DFT results

Experiment gives Si3N4 (amorphous) an electron affinity of 2.1 eV. We ran HSE06 on the (0001) surface plane of beta-Si3N4 (slab thickness = 7.3 Å) and found that its electron affinity (EA) is 3.3 eV.

In experiments on InSe (layered, R3m), the electron affinity is 4.45 eV (few layers). We ran LDA on a 2D sheet of β-InSe [No. 194] (thickness 1 layer) and found that its electron affinity (EA) is 4.5 eV.

When the (0 0 1) surface plane of pyrite-type PdF2 (slab thickness = 10.5 Å) is calculated with PBEsol (remark: doubtful: the cells may differ in a second way, such as a distortion that only some of them made, so their differences needn't come from the stated change), the electron affinity (EA) is 6.1 eV.

We ran HSE06 on the (0 0 1) surface plane of orthorhombic CaTiO3 [No. 62] (slab thickness = 5.3 Å) and found that its electron affinity (EA) is 2.4 eV.

We ran HSE06@PBE on the (11-20) surface plane of ordered ZnS0.5Se0.5 [No. 156] (slab thickness = 5.9 Å) and found that its electron affinity (EA) is 3.3 eV.

We ran PBE on the (11-20) surface of CuPt-ordered In2PAs [R3m] (6.3 Å film) and found that its electron affinity (EA) is 4.5 eV.

We ran LDA on the (11-20) surface of CdGePAs [R3m] (8.2 Å film) and found that its electron affinity (EA) is 4.8 eV.

We ran WC on the (100) surface of orthorhombic MgGeN2 [Pna21] (5.5 Å film) and found that its electron affinity (EA) is 3.1 eV.

We ran PBE on the (1 1 0) surface plane of Na2ClF [No. 123] (slab thickness = 5.3 Å) and found that its electron affinity (EA) is 1.8 eV.

Experiment gives Ta2O5 (phase not stated) an electron affinity of 3.2 eV. When the (0 1 0) surface plane of Ta2O5 [No. 65] (slab thickness = 19.5 Å) is calculated with PBEsol, the electron affinity (EA) is 4.8 eV.

We ran HSEsol on the (1 1 0) surface plane of NaAgO [No. 216] (slab thickness = 4.0 Å) and found that its electron affinity (EA) is 3.7 eV.

When the (11-20) surface plane of ordered Cd0.5Zn0.5S [No. 160] (slab thickness = 7.9 Å) is calculated with HSE06@PBE, the electron affinity (EA) is 3.7 eV.

When a sheet of Mo2S3Se [Cm] (1 layer) is calculated with r2SCAN+rVV10 (remark: doubtful), the electron affinity (EA) is 4.3 eV.

As measured, V2O5 (Pmmn) has an electron affinity of 6.46 eV. We ran PBEsol on the (0 1 0) surface plane of orthorhombic V2O5 [No. 59] (slab thickness = 11.6 Å) and found that its electron affinity (EA) is 5.4 eV.

We ran PBE+D3(BJ) on a sheet of MoSSe [P-3m1] (2 layers) and found that its electron affinity (EA) is 3.7 eV.

When the (1 1 0) surface plane of ordered Si0.5Ge0.5O2 [No. 109] (slab thickness = 4.3 Å) is calculated with PBEsol, the electron affinity (EA) is 5.5 eV.

We ran HSE06@PBE on the (0 1 0) surface plane of γ-TeO2 (slab thickness = 5.1 Å) and found that its electron affinity (EA) is 2.4 eV.

We ran PBEsol on the (11-20) surface plane of TiSiC2 [No. 160] (slab thickness = 7.9 Å) and found that its electron affinity (EA) is 3.6 eV.

We ran LDA on the (0 1 0) surface plane of Ge2SiN4 [No. 11] (slab thickness = 7.5 Å) and found that its electron affinity (EA) is 5.2 eV.

When a sheet of InGaSeTe is calculated with PBEsol (remark: doubtful), the electron affinity (EA) is 4.5 eV.

When the (100) surface of Zn6TeS2Se3 [C2] (6.0 Å film) is calculated with PBEsol, the electron affinity (EA) is 3.8 eV.

When the (0 1 0) surface plane of HfNbO4 [No. 59] (slab thickness = 7.2 Å) is calculated with optB86b-vdW, the electron affinity (EA) is 3.4 eV.

We ran PBEsol on the (11-20) surface plane of AlYO3 [No. 156] (slab thickness = 6.6 Å) and found that its electron affinity (EA) is 1.6 eV.

We ran PBEsol on the (0001) surface plane of ordered Sn0.5Ge0.5 [No. 166] (7.2 Å layer with hydrogen surface passivation) and found that its electron affinity (EA) is 4.6 eV.

When a (010) slab of PbTe (about 8 Å thick, with sulfur in place of the outermost tellurium) is calculated with HSEsol, the electron affinity (EA) is 4.2 eV.

Experiment gives CdTe (zinc blende, F-43m) an electron affinity of 4.28 eV (300 K). When the (1 1 0) surface plane of sphalerite-type CdTe (slab thickness = 11.7 Å) is calculated with PBEsol+D3(BJ), the electron affinity (EA) is 4.0 eV.

We ran RPBE on a (100) film of Al2O3 (about 12 Å thick, with Ga for the outermost Al) and found that its electron affinity (EA) is 3.1 eV.

When a 2D sheet of BiSb3Se3Te3 [No. 8] (thickness 1 layer) is calculated with vdW-DF (remark: doubtful), the electron affinity (EA) is 4.6 eV.

When a 2D sheet of ordered InSe0.75S0.25 [No. 6] (thickness 1 layer) is calculated with PBEsol+D3(BJ) (remark: doubtful), the electron affinity (EA) is 4.3 eV.

We ran TPSS on the (110) surface of LiInO2 [I41/amd] (4.6 Å film) and found that its electron affinity (EA) is 3.7 eV.

When the (0 1 0) surface plane of ordered GaAs0.8Sb0.2 [No. 8] (slab thickness = 8.3 Å) is calculated with r2SCAN, the electron affinity (EA) is 3.8 eV.

When the (11-20) surface plane of CaZn2As2 [No. 164] (slab thickness = 6.3 Å) is calculated with PBE, the electron affinity (EA) is 3.6 eV.